- SnPbAgPtLa [P4/nmm]: GGA-PBEsol calculated VBM–CBM gap 0.00 eV
- IrPtCl7F [C2], no spin: r2SCAN+rVV10 calculated VBM–CBM gap 1.43 eV
- indium oxychloride [P4/nmm]: HSE calculated VBM–CBM gap 1.45 eV
- Ti2NdNaO6 [Pmn21]: r²SCAN (remark: 4f levels left out) calculated VBM–CBM gap 2.74 eV
- Ti2Hg2C [P-3m1]: r²SCAN calculated VBM–CBM gap 0.00 eV
- Bi2NiEr2 [P-4m2]: r²SCAN (remark: 4f levels left out) calculated VBM–CBM gap 0.00 eV
- LaRu3B2 [P6/mmm]: GGA-PBE calculated VBM–CBM gap 0.00 eV
- strontium disulfide [I4/mcm]: HSE calculated VBM–CBM gap 2.35 eV; vs expt.: SrS2 (C2/c): band gap 2.47 eV (nanostructure, diffuse reflectance)
- CuSrLiSe2 [Pnma]: HSE calculated VBM–CBM gap 2.36 eV
- V2Si2O9 [P-3m1]: DD-r2SCANH calculated VBM–CBM gap 6.98 eV
- LuAlCO [R-3m]: HSE calculated VBM–CBM gap 1.29 eV
- AlCuSiTe4 [I-4]: r2SCAN+rVV10 calculated VBM–CBM gap 1.01 eV